Compound  Symmetry  Case  Functional  Volume [Å^3/atom]  measured
hexagonal Pd2Ge  -  -  PBEsol  14.7  -
AgAlSe2  P-4m2  biaxial ε∥ = +1.2%, (001) plane  PBEsol+D3(BJ)  23.5  unstrained AgAlSe2 (I-42d): volume 23.83 Å³/atom (diffraction)
La3Bi6Sb2As  C2/m  -  r2SCAN  29.9  -
Na2AgCl3  Immm  biaxial ε∥ = -2%, (001) plane  r²SCAN+rVV10  20.9  -
Pd4PtAg4  I4/mmm  uniaxial [001] strain of +1%  PBEsol  15.4  -
Na2InGaTe4  I-42m  -  PET-MAD-S 1.6 (machine-learned potential)  36.0  -
Li2H6PtO6  P-3  -  MACE-MPA-0+D3(BJ) (machine-learned potential)  7.4  -
WZ InP  -  -  GFN1-xTB (tight binding)  26.7  InP (F-43m): volume 25.41 Å³/atom (diffraction)
Na2TlNbO4  I-42m  -  r2SCAN  16.5  -
MoAl  Fd-3m  -  r2SCAN  14.9  -
B5P4Sb  Imm2  -  LDA  12.4  -
NiCu2Zn3  P4/mmm  -  r2SCAN  12.2  -
SrLaPdIn  F-43m  -  PET-MAD-S 1.6 (machine-learned potential)  28.2  -
Ta2Pt  P4/nmm  -  r²SCAN+SOC  17.1  -
Mg5ZnO6  P-4m2  -  PBEsol+D3(BJ)  14.5  -
Sc4S4TeSe  Imm2  -  MACE-MPA-0+D3(BJ) (machine-learned potential)  30.6  -
PbTiO3  P21/m  +3% biaxial strain in the (100) plane  PET-OMAD-S (machine-learned potential)  15.8  unstrained PbTiO3 (P4mm): volume 12.67 Å³/atom (158 K, diffraction)
Ba2PbSrO4  Cmmm  -  r2SCAN  19.4  -
ZrTi5O6  P-62m  -  MACE-MPA-0 (machine-learned potential)  10.6  -
SrGa2O4  P2_1  -  HSE06  14.6  SrGa2O4 (P21/c): volume 14.42 Å³/atom (diffraction)
Hf2IrRh  Fm-3m  -  r2SCAN  17.3  -
CdI2-type GeI2  -  biaxial ε∥ = +0.75%, (0001) plane  r²SCAN+rVV10  35.8  unstrained GeI2 (P-6m2): volume 32.94 Å³/atom (diffraction)
SrCr2C2  I4/mmm  +1% biaxial strain in the (001) plane  r²SCAN+rVV10  14.5  -
In4Al2P3Sb3  P3m1  -  PBEsol  28.1  -
LaScSbTe  R3m  -  HSE06  29.5  -
HfNi6Sn  P4/mmm  -  TM  12.4  -
RuCuAl4  R-3m  -  PBEsol  16.2  -
Ga2AlBSb4  P3m1  -  BLYP  28.8  -
GaAlBAs3  Imm2  -  PET-MAD-S 1.6 (machine-learned potential)  19.6  -
IrNiCuAl3  P4mm  -  rev-vdW-DF2  12.9  -
A15 Ti3Ir  Pm-3n  -  r2SCAN  15.6  volume 15.71 Å³/atom (diffraction)
spinel MgGa2O4  -  -  BEEF-vdW  10.8  -